formula	symmetry	measured	method	remark	volume [A^3/atom]
Sn3Si2	R3m	-	r²SCAN	-	28.7
CaSnSe2 (calcium tin selenide)	P4/mmm	-	PET-MAD-S 1.6 (machine-learned potential)	-	26.8
CdLi2GeS4	Fmm2	CdLi2GeS4 (Pmn21): volume 21.10 Å³/atom (296 K, diffraction)	GGA-PBEsol	doubtful: it relaxed to a cell whose proportions differ from the given one's by over 8%	20.9
ZrGe2O6	P-31m	-	SevenNet-0 (machine-learned potential)	-	10.8